Q: What does PBEsol give for GaNbO4 [P2/c]?
A: The mean atomic volume is 10.6 Å3/atom.
In the lab, GaNbO4 (C2) shows a volume of 12.59 Å³/atom (diffraction).

Task: estimate the MS-B86bl result for alpha-Ti [P63/mmc].
Answer: mean atomic volume 17.4 Å3/atom
Experiment gives it a volume of 17.66 Å³/atom (diffraction).

Q: What does LDA give for TaP (tantalum phosphide) [I4$_1$md, #109]?
A: The calculated E$_{gap}$ is 0.00 eV.
As measured, it has a band gap of 0 eV (metallic, no gap).

Task: estimate the SevenNet-0 (machine-learned potential) result for RbKO2 [Aem2] (1 + 1 superlattice).
Answer: G$_{VRH}$ 15.31 GPa, Hill-averaged Young's modulus 39.64 GPa, highest zone-center phonon frequency of the computed cell 798.2 cm⁻¹, Poisson's ratio (Voigt–Reuss–Hill average) 0.294, polycrystalline longitudinal sound velocity 4.154 km s⁻¹ and speed of sound (shear waves, polycrystal) 2.243 km s⁻¹

Q: What does PBEsol give for BaCaMg4Sb4 [Cmme] (2 + 2 superlattice)?
A: The photon energy at which the absorption coefficient reaches 10 μm⁻¹ is 1.399 eV, the reflectivity at 589 nm is 48.45 %, the refractive index at 589 nm is 4.591, the optical extinction coefficient at a wavelength of 589 nm is 2.089, the refractive index at 193 nm is 0.600 and the optical extinction coefficient at a wavelength of 193 nm is 2.036.

Task: estimate the r2SCAN result for ZnCdC2N4 [R-3m] (1 + 1 superlattice).
Answer: density 4.483 g cm⁻³, mean NN distance 1.492 Å, unit-cell edge length a 3.390 Å, cell parameter along the c axis 28.78 Å, mean Cd–neighbor distance (6 nearest neighbors) 2.336 Å and mean Zn–neighbor distance (6 nearest neighbors) 2.227 Å

Task: estimate the r2SCAN result for the iron scandium aluminum nitride Fe$_6$ScAlN [P4mm, #99] (1/1 superlattice).
Answer: mean density of states in a window of roughly ±0.4 eV centred on E$_F$ 0.682 states/eV per atom, spin polarisation in the vicinity of the Fermi level -43.58 % and maximum local spin moment 2.591 μB

Q: What does r2SCAN give for intermetallic Y$_2$NiRh [Pmma, #51] (1/1 superlattice)?
A: The mean atomic volume is 21.6 Å3/atom.

Q: What does HSE06+D3 give for BaSrAt4 [P-3m1] (2 + 2 superlattice)?
A: The calculated E$_{gap}$ is 3.78 eV.

Q: What does PET-OMat-S (machine-learned potential) give for Hf4Fe3Ir [P4/mmm]?
A: The G$_{VRH}$ is 66.00 GPa, the Hill-averaged Young's modulus is 175.3 GPa, the C$_{11}$ is 251.9 GPa, the C$_{12}$ is 120.1 GPa, the C$_{13}$ is 130.2 GPa and the C$_{33}$ is 266.6 GPa.

Task: estimate the PBEsol result for Mo$_3$MnInSnC$_2$ [P3m1, #156] (1/1 superlattice).
Answer: mean atomic volume 13.8 Å3/atom

Q: What does r²SCAN+rVV10 give for YNiPtB$_2$C [Cmme, #67] (1/1 superlattice)?
A: The mean atomic volume is 11.7 Å3/atom.

Task: estimate the WC result for RuO2 [P42/mnm].
Answer: C$_{33}$ 566.6 GPa, C$_{44}$ 114.5 GPa and Poisson's ratio (Voigt–Reuss–Hill average) 0.354

Task: estimate the HSE06+BSE result for Sr$_2$MgZnP$_2$F$_2$ [P$\bar{4}$m2, #115] (1/1 superlattice).
Answer: median ħω of optical transitions 4.684 eV

Task: estimate the MGGAC result for intermetallic HfFeAg$_4$ [F$\bar{4}$3m, #216].
Answer: mean density of states in a window of roughly ±0.4 eV centred on E$_F$ 0.867 states/eV per atom, spin polarisation in the vicinity of the Fermi level -45.87 % and maximum local spin moment 3.122 μB

Task: estimate the r2SCAN result for Zr2SiGe [Pmc21] (1 + 1 superlattice).
Answer: heat of formation -0.92 eV atom⁻¹